First-principles data

| formula | symmetry | case | experiment | method | calculated direct band gap [eV] |
|---|---|---|---|---|---|
| ordered Hf0.25Ti0.75O2 | Cmmm | +4.5% (010) biaxial strain | - | PBE+U | 2.173 |
| ordered CuGa0.5Al0.5Te2 | I-4 | - | CuGa0.5Al0.5Te2 (alloy, I-42d): band gap 1.42 eV (nanostructure) | PBE0 | 2.260 |